Simulation summary

| crystal | symmetry | method | calculated band gap [eV] | measured |
|---|---|---|---|---|
| rhombohedral Sc4Ti3O12 | R3m | DD-r2SCANH | 4.60 | - |
| rhombohedral CdZn4S5 | R3m | hybrid DFT (HSE06) | 2.72 | CdZn4S5 (alloy, F-43m): band gap 3.25 eV (film, 190 nm, optical absorption) |
| CdGaSbS | Pmn21 | hybrid DFT (HSE06) | 0.98 | - |
| triclinic Bi8Zr3Ti5O28 | P1 | r2SCANh | 3.81 | - |